## strontium tin phosphide SrSnP (space group P4/nmm, tetragonal), (100)-oriented surface, 8.6 Å film
PW91 results
electron work function: 3.06 eV

## Li2MgTl (space group Fm-3m)
WC results
remark: doubtful
density of electronic states g(E) within roughly 0.4 eV on either side of the Fermi level: 0.309 states/eV per atom

## YLaGeO5 (space group Pc, monoclinic), neutral interstitial H atom, 32-atom cell
PBE results
total spin magnetic moment of the cell: 1 μ_B
maximum local spin moment: 0.128 μ_B

## potassium titanium fluoride K2TiF6 (space group P-3m1, trigonal)
PBEsol results
V/N: 14.6 A^3/atom
experiment: volume 14.63 Å³/atom (diffraction)

## hafnium cobalt nickel silicide HfCoNiSi2 (space group C2/m, monoclinic), (010)-oriented surface, 7.4 Å film
WC results
density of electronic states g(E) within roughly 0.2 eV on either side of the Fermi level: 0.999 states/eV per atom

## 1T-PtSSe, sheet, 3 layers
r2SCAN results
remark: doubtful
EA: 5.77 eV

## potassium sodium chloride K4NaCl5 (space group I4/m, tetragonal), (001)-oriented surface, 6.1 Å film
PBEsol results
surface energy: 0.12 J/m2

## AgAl intermetallic (space group P-6m2, hexagonal), (11-20)-oriented surface, 4.4 Å film
WC results
electron work function: 4.24 eV

## NbWN2Cl2 (space group Cm), sheet, 1 layer
LDA results
calculated energy band gap: 0.00 eV

## 2H-WTe2, sheet, 1 layer
rev-vdW-DF2 results
calculated direct gap Eg,dir: 1.122 eV

## Si5Ge3 (space group P-43m, cubic)
MACE-MPA-0 (machine-learned potential) results
V/N: 21.4 A^3/atom

## cadmium mercury zinc telluride CdHg2Zn2Te5 (space group Cm, monoclinic), (010)-oriented surface, 8.8 Å film
LDA results
average nearest-neighbor distance: 2.635 Å
slab thickness between the outermost nuclei: 7.301 Å
minimum nearest-neighbour distance: 2.544 Å

## Sn3S2Se4 (space group C2/m, monoclinic)
PET-OMat-S+D3(BJ) (machine-learned potential) results
remark: without LO-TO splitting
ω_max(Γ): 294 1/cm

## WMo2S2Se4 (space group Cm)
PET-OMAD-S+D3(BJ) (machine-learned potential) results
V/N: 17.9 A^3/atom

## cadmium mercury sulfide CdHgS2 (space group Pca2_1, orthorhombic), (100)-oriented surface, 10.8 Å film
r2SCAN results
EA: 4.57 eV

## Ga4In2PSb5 (space group Pm, monoclinic), Te on the Sb site (site 2 of 5), 1 in 10
PET-MAD-S 1.6 (machine-learned potential) results
energy of substitution: -0.16 eV